DFT results

## monoclinic CrLi2Rb3Te4 in No. 11
r²SCAN results
maximum local magnetic moment: 3.28 μ_B
volume magnetization μ_0M: 0.11 T
energy of the lowest non-ferromagnetic order relative to the ferromagnetic state: 0.0 meV per magnetic atom

## α-Cr2O3
r²SCAN results
maximum local magnetic moment: 2.35 μ_B
volume magnetization μ_0M: 0.00 T
energy of the lowest non-ferromagnetic order relative to the ferromagnetic state: -72 meV per magnetic atom
measured: ordered moment 2.76 μB (corundum, for Cr, extrapolated to 0 K)

## trigonal As2O6Pd in No. 162
r2SCANh results
maximum local magnetic moment: 1.42 μ_B
volume magnetization μ_0M: 0.00 T
energy of the lowest non-ferromagnetic order relative to the ferromagnetic state: -34 meV per magnetic atom
measured: ordered moment 1.92 μB (for Pd, at 5 K, by neutron diffraction, on a powder)

## YCoSn in Pnma
PBE results
maximum local magnetic moment: 0.74 μ_B
volume magnetization μ_0M: 0.00 T
modulus of the electron spin polarization P(E_F): 0.0 %
energy of the lowest non-ferromagnetic order relative to the ferromagnetic state: -14 meV per magnetic atom

## rhombohedral Cr4Mn2S7Se in No. 160
r²SCAN results
maximum local magnetic moment: 4.11 μ_B
volume magnetization μ_0M: 0.53 T
energy of the lowest non-ferromagnetic order relative to the ferromagnetic state: -6 meV per magnetic atom
measured: MnCr2S3.5Se0.5 (alloy, spinel, Fd-3m): saturation moment per atom 0.457 μB (1.5 K, extrapolated to zero field)

## tetragonal CrO6V2 in No. 136
r²SCAN results
maximum local magnetic moment: 2.24 μ_B
volume magnetization μ_0M: 0.53 T
modulus of the electron spin polarization P(E_F): 100 %
energy of the lowest non-ferromagnetic order relative to the ferromagnetic state: 15 meV per magnetic atom

## orthorhombic CuIO2Rb3 in No. 69
r2SCAN+rVV10 results
maximum local magnetic moment: 0.58 μ_B
volume magnetization μ_0M: 0.00 T
energy of the lowest non-ferromagnetic order relative to the ferromagnetic state: -12.3 meV per magnetic atom

## Cs2AgFeBr6 in R-3m
r2SCAN+rVV10 results
maximum local magnetic moment: 3.94 μ_B
volume magnetization μ_0M: 0.00 T
energy of the lowest non-ferromagnetic order relative to the ferromagnetic state: -33 meV per magnetic atom

## tetragonal Al6NiTb2 in No. 139
r²SCAN results
remark: 4f moments left out; the magnetic order is undecided
maximum local magnetic moment: 0.08 μ_B
volume magnetization μ_0M: 0.04 T
modulus of the electron spin polarization P(E_F): 0.0 %
energy of the lowest non-ferromagnetic order relative to the ferromagnetic state: 4 meV per magnetic atom

## hexagonal EuNiPt in No. 194
PBE results
maximum local magnetic moment: 6.64 μ_B
volume magnetization μ_0M: 1.28 T
modulus of the electron spin polarization P(E_F): 81 %
energy of the lowest non-ferromagnetic order relative to the ferromagnetic state: 3 meV per magnetic atom

## Lu2Mn3Se6 in C222
r2SCAN+rVV10 results
maximum local magnetic moment: 4.09 μ_B
volume magnetization μ_0M: 0.21 T
energy of the lowest non-ferromagnetic order relative to the ferromagnetic state: -381 meV per magnetic atom

## tetragonal AlCo4Nb2Si in No. 123
r²SCAN results
maximum local magnetic moment: 1.32 μ_B
volume magnetization μ_0M: 0.57 T
modulus of the electron spin polarization P(E_F): 89 %
energy of the lowest non-ferromagnetic order relative to the ferromagnetic state: 162 meV per magnetic atom